DFT results

When perovskite ZnKF3 (space group Pm-3m, cubic) is calculated with a hybrid's calculation of manganese's light (HSE06 ΔSCF on r2SCAN+U's structure, scaled to measurement), the emission energy E_em of Mn²⁺ is 2.14 eV. We ran a hybrid's calculation of manganese's light (HSE06 ΔSCF on r2SCAN+U's structure, scaled to measurement) on CaTe3O8 (space group C2/c, monoclinic) and found that its emission energy E_em of Mn²⁺ is 2.22 eV.